Crystal  Space group  System  expt.  Functional  Remark  Result
GeSiN2O  P21  -  -  LDA+U  -  volume 12.6 Å³/atom
nickel monoxide  R-3m, no. 166  +3% biaxial strain in the (0001) plane  unstrained NiO (Fm-3m): volume = 9.08 Å³/atom (diffraction)  PET-OMat-S (machine-learned potential)  -  volume 9.8 Å³/atom
Bi6SSe4Te4  -  free-standing 2D crystal  -  DFT-PBEsol  doubtful  hole mass (harmonic mean over directions) 0.350 m_e
Nd4Fe10ZnGe3  R-3m  -  -  DFT-PBE  -  volume 16.6 Å³/atom
TaHfCN  R3m, no. 160  -  -  DFT-PBEsol  -  density of states within about 0.2 eV of the Fermi level 0.290 states/eV per atom; mean Fermi velocity 7.884 10⁵ m/s; Drude plasma energy (mean over directions) 7.035 eV; Drude plasma energy (in the basal plane) 7.633 eV; Drude plasma energy (along c) 5.655 eV; resistivity times mean free path, ρλ (mean over directions) 8.830 10⁻¹⁶ Ω m²
InGa5As3Sb3  P3m1, no. 156  -  -  DFT-r2SCAN  doubtful: it includes the strain energy of another functional's geometry  formation energy -0.29 eV/atom
CsCl-type thallous iodide  -  -  volume = 36.99 Å³/atom (diffraction)  DFT-r2SCAN  -  volume 38.3 Å³/atom
sodium copper nickel fluoride Na2CuNiF6  P4mm, no. 99  -  -  DFT-r2SCAN  -  magnetic moment 0.00 μB/atom
Fe-Co-Ni compound Fe2CoNi  P4/mmm, no. 123  +1% biaxial strain in the (001) plane  -  DFT-PBEsol  -  lattice constant a 2.898 Å; lattice constant c 5.254 Å; density 8.628 g/cm³; mean distance to the nearest neighbour 2.434 Å; shortest distance from Co to its first shell of neighbours 2.433 Å; longest distance from Co to its first shell of neighbours 2.898 Å
germanium monotelluride  -  free-standing 2D crystal  -  WC  -  hole mass (harmonic mean over directions) 0.148 m_e
AgInPb2  P-6m2  -  -  DFT-r2SCAN  -  density 9.382 g/cm³; mean distance to the nearest neighbour 2.921 Å; lattice constant a 4.764 Å; lattice constant c 11.47 Å; mean distance from the Pb site to its 6 nearest neighbours 3.105 Å
Fe2P-type Pt2Ge  P-62m  +1.5% uniaxial strain along [1-100]  -  DFT (LDA)  -  density of states within about 0.2 eV of the Fermi level 0.225 states/eV per atom
trigonal selenium  -  -  bulk modulus = 9.1 GPa (hexagonal, 298 K)  PET-OMat-S+D3(BJ) (machine-learned potential)  -  bulk modulus 25 GPa
lanthanum monoxide  Fm-3m, no. 225  on the lattice of CeO  unstrained LaO (Fm-3m): Debye temperature = 305 K (polycrystal, calorimetric, normal-state heat capacity)  MACE-MPA-0 (machine-learned potential)  -  longitudinal speed of sound in a polycrystal 6.420 km/s; transverse speed of sound in a polycrystal 2.983 km/s; elastic Debye temperature 401.2 K
Ga3PAs2  P3m1, no. 156  +0.75% biaxial strain in the (0001) plane  -  DFT-PBE  -  strain normal to the (0001) plane -0.305 %
Si3CGe2  Imm2, no. 44  +1.5% biaxial strain in the (001) plane  -  GFN1-xTB (tight binding)  -  density of states within about 0.2 eV of the Fermi level 0.045 states/eV per atom; energy relative to the unstrained cell 3.808 meV/atom; mean in-plane stress, positive in tension 2.218 GPa
strontium hafnium tin oxide Sr3HfSnO7  I4mm, no. 107  +1.5% biaxial strain in the (001) plane  -  revPBE  -  hole mass (harmonic mean over directions) 1.401 m_e
gallium(II) telluride  -  free-standing 2D crystal, +0.5% biaxial strain in its plane  -  DFT (LDA)  -  electron effective mass 0.28 m_e
lead zinc selenide PbZnSe2  -  free-standing 2D crystal  -  DFT (LDA)  -  lowest optical phonon at the zone centre (negative if imaginary) 24.01 cm⁻¹
In2Ga2SeTe3  Fmm2, no. 42  -1.5% biaxial strain in the (100) plane  -  RPBE  -  volume 31.9 Å³/atom
potassium thallium bromide KTlBr2  P-3m1, no. 164  -  -  PET-MAD-S 1.6 (machine-learned potential)  -  formation energy -1.57 eV/atom
CaCu5-type LaCu5  P6/mmm  -  -  DFT-r2SCAN  -  volume 15.5 Å³/atom
titanium niobium nitride Ti2Nb3N5  C2/m, no. 12  +2% uniaxial strain along [100]  -  PET-MAD-S 1.6 (machine-learned potential)  -  energy relative to the unstrained cell 2.849 meV/atom; uniaxial stress, positive in tension 4.443 GPa
Heusler LiNi2Sn  -  +1% biaxial strain in the (110) plane  unstrained LiNi2Sn (Fm-3m): volume = 13.25 Å³/atom (diffraction)  PET-OMAD-S (machine-learned potential)  -  volume 13.1 Å³/atom
InBSb2  R3m, no. 160  -  -  DFT-r2SCAN  -  density of states within about 0.2 eV of the Fermi level 0.178 states/eV per atom; mean Fermi velocity 4.408 10⁵ m/s
ScBiSb2Se6  -  free-standing 2D crystal  -  DFT-r2SCAN  -  mean distance to the nearest neighbour 2.726 Å; height between the outermost atoms 6.804 Å; lattice constant a 4.006 Å; lattice constant b 7.121 Å; mean distance from the Se site to its first shell of neighbours 2.891 Å
GeS  -  sheet  -  DFT-PBEsol  -  electron affinity 3.48 eV
magnesium ruthenium phosphide MgRuP2  R3m, no. 160  at 1 GPa  -  DFT-r2SCAN  -  density of states within about 0.2 eV of the Fermi level 0.830 states/eV per atom; mean Fermi velocity 3.480 10⁵ m/s
bismuth arsenide Bi7As3  Cm, no. 8  -3% biaxial strain in the (010) plane, other dimensions held  -  DFT (LDA)  -  energy relative to the unstrained cell 18.37 meV/atom; mean in-plane stress, positive in tension -3.529 GPa
tantalum niobium nitride TaNbN2  P-6, no. 174  -  -  SevenNet-0 (machine-learned potential)  without LO-TO splitting  highest zone-center phonon 596 cm-1
tantalum vanadium oxide TaVO5  Pm, no. 6  -  -  DFT-r2SCAN  -  calculated smallest direct gap 1.622 eV
MnZn  Pm-3m  -  -  PET-OMat-S (machine-learned potential)  not the ground state  bulk modulus 86 GPa